First-principles data

Task: estimate the r²SCAN, at 300 K with vibrations result for rock-salt titanium monocarbide.
Answer: phonon-corrected volume V at 300 K from the r2SCAN meta-GGA 10.23 Å3/atom
In the lab, it shows a volume of 10.13 Å³/atom (diffraction).

Task: estimate the r²SCAN+DMFT at 600 K with a fixed double counting, paramagnetic result for ScNi4As2 [P42/mnm] (double counting: fixed, bands: r2scan, kelvin: 600).
Answer: paramagnetic DMFT band gap 0.0 eV, m*/m_DFT from DMFT 1.36, DMFT electronic specific heat coefficient per formula unit 13.6 mJ/(mol K²), largest PM-state long-lived site magnetic moment along one axis calculated with DMFT 0.07 Bohr magnetons and largest instantaneous local magnetic moment along one axis from DMFT 0.98 Bohr magnetons

Q: What does DFT (r2SCAN) give for DyPt2Si2 [I4/mmm]?
A: The volume is 17.0 Å3/atom.

Task: estimate the DFT (r2SCAN) result for CeNiGa6 [P4/mmm].
Answer: volumetric mass density 7.24 g/cm³, formation energy ΔEcp relative to the most competing phases -7 meV atom⁻¹, cohesion energy 3.70 eV/atom and electronic density of states at the Fermi level N(EF) 0.38 per eV per atom

Q: What does DFT (r2SCAN) give for α-zinc pyrovanadate [C2/c]?
A: The bulk modulus B0 is 62 GPa.
In the lab, Zn2V2O7 (C2/c) shows a bulk modulus of 58 GPa (powder, synchrotron XRD under pressure).

Q: What does diffusion Monte Carlo on cohesion (with LDA's fixed nodes, against r²SCAN) give for NaBa3SbO6 [R-3c]?
A: The ΔE_coh (DMC − DFT) is -0.03 eV/atom.

Q: What does DFT (r2SCAN) give for Rh2ZrGa [I4/mmm]?
A: The ΔE of decomposition yielding Ga(s) is 1.18 eV per Ga atom.

Task: estimate the DFT (r2SCAN) result for GdNi2B2 [C2/c].
Answer: volume 12.2 Å3/atom